PBE gives CoPt (No. 51) a magnetization M of 1.15 μB/atom. Experiment gives CoPt (P4/mmm) a net moment of 1.2 μB/atom.

PBE predicts that ordered Ge0.1875Si0.8125 (No. 8) has an average volume per atom of 21.1 Å³/atom.